1. SnO2 (space group P21/c): r2SCAN+rVV10 volume 11.8 Å³/atom; vs measured: SnO2 (P42/mnm): volume = 11.91 Å³/atom (diffraction)
2. SnGeClF3 (space group P213, No. 198): HSE06 theoretical least direct gap 4.81 eV, theoretical band gap with spin-orbit coupling 4.73 eV
3. Cd9Te7Se2 (space group F222): HSE06 theoretical band gap 1.47 eV
4. MgCa2Te3 (space group C2/m, No. 12): r2SCAN+rVV10 shear modulus 28 GPa, Young's modulus 69 GPa